DFT results

Mo2TiZrGe2 [Pmn21] | WC | calculated band gap: 0.00 eV
FeSeO [P21/c] | r²SCAN | calculated band gap: 0.95 eV
Mo10WTi3Ta2 [Pmmm] | HSE | calculated band gap: 0.00 eV
BiScTe3 [R3m] | r²SCAN | calculated band gap: 0.54 eV
Zr4V8W4CN7 [Fmm2] | HSE | calculated band gap: 0.00 eV
La2SbSe [R-3m], (11-20) surface, 11.1 Å film | HSE | calculated band gap: 0.00 eV
Ru3NbTi2, (110)-oriented film, film thickness ~9 Å, {110}-oriented with respect to the parent cubic axes, Ir in place of the outermost Ru | HISS | calculated band gap: 0.00 eV
SbAt3 [R-3] | HSE06+D3(BJ) | calculated band gap: 1.93 eV
CuPdHf [I4mm], (100) facet, slab thickness = 8.4 Å | HSEsol | calculated band gap: 0.00 eV
SnGe2Si3N8 [Cc] | HSE | calculated band gap: 4.33 eV
AgPt, (10-11)-oriented film, thickness ≈ 9 Å, indexed as {20-21} in the underlying hexagonal cell | HSE | calculated band gap: 0.00 eV
InPdPtY, (110)-oriented film, roughly 12 Å in thickness, outermost In sites occupied by Al | HSE | calculated band gap: 0.00 eV
FePTe [P21/c], (001) facet, slab thickness = 13.7 Å | HSE | calculated band gap: 0.00 eV
Rh5ZrSc4 [P4/mmm] | r2SCAN+D3(BJ) | calculated band gap: 0.00 eV
Sn2Pb2S3Se [R-3m], (10-10) facet, slab thickness = 6.0 Å | SOGGA | calculated band gap: 0.00 eV
ilmenite TiSnO3, 2D sheet, 2L | HISS | calculated band gap: 2.49 eV [experiment: bulk TiSnO3 (R-3): band gap 1.82 eV (powder, diffuse reflectance)]
Ti5Mn4Fe [P4/mmm], (101) surface, 11.5 Å film | GGA-PBEsol | calculated band gap: 0.00 eV
Rb4Mg2IClBr6 [C2/m] | GW (G0W0 from HSE06) | calculated band gap: 5.80 eV
W5TaAs6 [Amm2] | GGA-PBEsol | calculated band gap: 0.00 eV
TiIn3 [I4/mmm], (100) surface, 4.2 Å film | PBEsol+DMFT | calculated band gap: 0.00 eV
RhMnTe [F-43m], (110) facet, slab thickness = 10.7 Å | HSEsol | calculated band gap: 0.00 eV
Al8Mo2Nb, (100)-oriented film, thickness: approx. 14 Å, indexing: ordered cell, substitution: Ti for outermost Al | HSE | calculated band gap: 0.00 eV
orthorhombic SiAs2, 2D sheet, 3L | TASK | calculated band gap: 1.88 eV
SnZnCa [F-43m], (110) facet, slab thickness = 4.7 Å | GGA-PBEsol | calculated band gap: 0.00 eV
Ga3PdIr2 [P4/mmm], (101) facet, slab thickness = 8.4 Å | HSE | calculated band gap: 0.00 eV
Li3Ba3SbBi2 [P-62m] | DD-RSH-CAM | calculated band gap: 1.02 eV
MoW4Ta [P-3m1], (11-20) facet, slab thickness = 11.2 Å | HSE | calculated band gap: 0.00 eV
ordered Sr0.5Ca0.5Cl2 [Cmmm] | DFT-LDA | calculated band gap: 4.90 eV
Cd2GeSe4 [I-42m], (101) surface, 10.5 Å film | GGA-PBEsol | calculated band gap: 1.57 eV
BiSc2SbTe6 [Pm], 2D sheet, 2L | HSE06+D3 | calculated band gap: 0.29 eV
Rh4Ir5 [Immm], (001) facet, slab thickness = 5.7 Å | GGA-PBEsol | calculated band gap: 0.00 eV
SnZn5Sc6 [Cmmm], (010) facet, slab thickness = 7.1 Å | r²SCAN | calculated band gap: 0.00 eV